DFT results

Calculations on the (121) surface of PrWN3 (space group Pnma) with r2SCAN yield an E_surf of 1.22 J/m^2. Calculations on orthorhombic MgSiN₂ with HSE06 yield a calculated minimum direct band gap of 5.98 eV. Experiment gives MgSiN2 (Pna21) a smallest direct gap of 6.35 eV (film, optical transmittance). Calculations on TaSeS (space group Pnma, no. 62) with r²SCAN+rVV10 yield a modulus of rigidity of 30 GPa and an E of 75 GPa. With r²SCAN+rVV10, we obtain for LiAlGeTe4 (space group I-4) a density ρ of 4.72 g/cc, an energy relative to competing phases of 17 meV per atom and an atomization energy per atom of 3.25 eV atom⁻¹. With r2SCAN, we obtain for PbGeO₃ (space group R3̄, no. 148) a hydrogenic acceptor binding energy of 235.5 meV, an effective Bohr radius of a hydrogenic acceptor of 3.7 Å, a hydrogenic donor binding energy of 231.2 meV, an effective Bohr radius of a hydrogenic donor of 3.7 Å and a static dielectric constant for point-charge screening of 8.6. Calculations on La₆Ce₃N₁₀ (space group R3m, no. 160) with r2SCAN yield a net magnetic moment μ of 0.00 μB/atom. With a fit to the RPA's screening (on r²SCAN's bands), we obtain for Mg₅Tl₂In₁₂Si₅As₄P₂₀ (space group I4̄2m, no. 121) a range-separation parameter μ of 1.17 Å⁻¹. Calculations on AgCo₃O₆(001) surface (space group Cmcm, no. 63) with r2SCAN yield an E_surf of 0.44 J/m^2. With r2SCAN, we obtain for cubic HfMo₂O₈ (space group P2₁3, no. 198) an electron self-trapping energy of 0.69 eV, an electron polaron level below the CBM of 1.75 eV and a depth of the small electron polaron state localised on molybdenum of 1.75 eV. With r2SCAN, we obtain for ScZrBi₂(010) surface (space group Pnnm, no. 58) (remark: on (010), N next to Sc and Zr, H to Zr) a r²SCAN barrier height ΔE‡ for dissociating adsorbed NH₃ of 0.96 eV, a dissociative chemisorption energy of NH₃ with fragments on neighbouring sites at the r²SCAN level of -1.23 eV and a transition-state energy ETS for dissociative adsorption of NH₃ (r²SCAN) of -0.22 eV. Calculations on π-GeS with r²SCAN+rVV10 yield a volume of 21.2 Å³/atom. In experiments on GeS (Pnma), the volume is 20.48 Å³/atom (diffraction). With the study of doping limits (r²SCAN, against HSE06's band edges), we obtain for NbBO4 (space group I41/amd) a p-type doping limit above the VBM of 0.99 eV and an n-type pinning energy below the CBM of -0.74 eV. With r2SCAN, we obtain for Ti₂Os₄SnGe (space group P4/mmm, no. 123) a modulus of rigidity of 134 GPa and an E of 343 GPa. Calculations on In₄GeS₄ (space group Pa3̄, no. 205) with HSE06 yield a calculated band gap of 2.01 eV. With r2SCAN, we obtain for the (331) surface of Sc2Ti2O7 (space group Fd-3m) an E_surf of 0.96 J/m^2. With the study of adsorption in HSE06+D4 (starting from r²SCAN's structures), we obtain for MgNiP₂O₇(110) surface (space group C2, no. 5) (remark: on one of two sides that nearly tie) a HSE06-D4 adsorption energy of H₂O of -1.11 eV and an adsorption energy of CO relative to that of H₂O at the HSE06-D4 level of 0.40 eV. With r2SCAN, we obtain for TiO₂ (space group Pbcn, no. 60) a bulk elastic modulus of 209 GPa. As measured, TiO2 (phase not stated) has a bulk modulus of 208 GPa. With HSE06, we obtain for FeO (space group C2/c, no. 15) a calculated minimum direct band gap of 2.68 eV, a density ρ of 5.82 g/cc and an energy relative to competing phases of 7 meV per atom. Experimentally, FeO (wüstite, Fm-3m) has a density of 5.7 g/cm³. With r2SCAN, we obtain for Ba3Y2O6 (space group R-3c) a net magnetic moment μ of 0.00 μB/atom. Calculations on Li₅NiCu₂Sn₃(103) surface (space group I4̄m2, no. 119) with RPBE (remark: on the second side of (103), nearest to Ni) yield a RPBE activation energy for H₂ dissociation from the gas phase of 0.16 eV. With r2SCAN, we obtain for RbAg₂Se₂ (space group Cm, no. 8) a density ρ of 5.37 g/cc and an energy relative to competing phases of 72 meV per atom. With r2SCAN, we obtain for Ni₆Pb₃As₅ (space group P3̄m1, no. 164) an E_form of -0.18 eV atom⁻¹. Calculations on Mg₂RuCl₆ (space group C2/m, no. 12) with r²SCANh yield a volume of 22.4 Å³/atom. Calculations on SnTaS₂(0001) surface (space group R3̄m, no. 166) with PBEsol yield an E_surf of 0.05 J/m^2. Calculations on NiScO₃(112) surface (space group P2₁/c, no. 14) with r2SCAN yield an E_surf of 1.43 J/m^2. Calculations on zinc-blende GaAs with derived from HSE06, and from the study of doping limits (r²SCAN, against HSE06's band edges) yield a separation of the n-type and p-type Fermi-level pinning energies of 2.61 eV. Calculations on Ba₃Ir₂O₉ (space group R3̄c, no. 167) with r2SCAN yield an elongation of the crystal's equilibrium form of 1, an equilibrium morphology flatness of 1.26, a Wulff area fraction of the main facet family of 65 %, an average surface energy of the equilibrium crystal shape of 0.56 J/m^2, a formation energy of a 5 nm nanoparticle of -1.843 eV atom⁻¹ and a sphericity of the equilibrium crystal shape of 0.89. Calculations on Cs2H (space group P42/mnm) with r2SCAN yield a bulk elastic modulus of 4 GPa. With r2SCAN, we obtain for Sc₄C₂SbF₂ (space group P6₃/mmc, no. 194) a bulk elastic modulus of 105 GPa. With r²SCAN+U with 3 eV on V, we obtain for Ca₃V₁₇O₂₀(001) surface (space group C2/m, no. 12) (on: cation, u: V 3) an Ead of CO on a metal(loid) cation of -0.92 eV, an Ead of H₂O on a metal(loid) cation of -0.67 eV and a cation-site adsorption energy of CO relative to that of H₂O of -0.25 eV. With r²SCAN+rVV10, we obtain for Cs₃Sc₄Se₈ (space group R3̄m, no. 166) a volume of 29.8 Å³/atom. With r2SCAN, we obtain for ThSiC₂ (space group P2₁/c, no. 14) (without spin polarization) a volume of 16.5 Å³/atom.